First-principles data

crystal	space group	case	functional	remark	result	expt.
In2AlAsSb2	P3m1	under +2% of biaxial strain in the (0001) plane (on the ordered crystal's own axes)	PBEsol	-	a 4.516 Å; c-axis length 10.70 Å	-
monoclinic NbMoS₄	Cm	-	LDA	doubtful	mean density of states in a window of roughly ±0.4 eV centred on EF 0.441 states/eV per atom	-
R8 Si	R-3	(10-11) surface, 10.4 Å film, hydrogen-capped	WC	-	ionization potential 4.33 eV	-
cubic diamond (C)	-	(111)-oriented surface, 6.2 Å film, hydrogen-capped	HSE03	-	computed Eg 3.49 eV	bulk C (diamond, Fd-3m): band gap = 5.47 eV
monoclinic NbWS₄	Cm	2D sheet, 2 layers	LDA	-	work function Φ 6.24 eV	-
orthorhombic Ti₃Co₂Si₃	Cmcm	-	r2SCAN	-	formation energy -0.75 eV/atom	-
trigonal Ga₄TeSe₂S	P3m1	neutral S vacancy defect (v_{S}) (site 1 of 2), 48-atom cell	PBE+D3(BJ)	-	average outward displacement of the defect's nearest neighbors -0.207 Å; max. displacement of host atoms 0.210 Å	-
gamma-CsPbBr₃(010) surface	-	4.7 Å film	PBE	-	surface energy γ 0.09 J m-2	-
monoclinic NbAsP	Cm	-	PBEsol	-	average nearest-neighbor distance around Nb (CN = 11) 2.789 Å	-
fluorite CaF₂	-	substitutional La on the Ca site (La_{Ca}), 1 in 8	PBEsol	-	net magnetic moment of the simulation cell (spin only) 0.926 Bohr magnetons; largest atomic spin magnetic moment 0.192 Bohr magnetons	-
WSSe	R3m	sheet, 5 layers	PBEsol+D3(BJ)-ATM	-	cleaving energy 0.86 J m-2	-
trigonal GaAl₅Sb₆	P3m1	substitutional Zn on the Al site (Zn_{Al}) (site 1 of 5), 1 in 15	r2SCAN	doubtful	ΔE_sub 0.66 eV	-
orthorhombic ZrSi₂(001) surface	Fddd	8.9 Å film	PBEsol	-	average nearest-neighbor distance 2.542 Å; film thickness t from the outermost nuclear positions 6.673 Å; shortest interatomic distance d_min 2.473 Å	-
NiCuAl2	P4/mmm	-	PBEsol	doubtful: it includes the strain energy of another functional's geometry	formation energy -0.46 eV/atom	-
Li2PdPt2SN8	C2/m	-	PBE	-	formation energy 0.75 eV/atom	-
Fe2STe	P21/m	sheet, 1 layer	PBE+D3(BJ)	doubtful	computed Eg 0.00 eV	-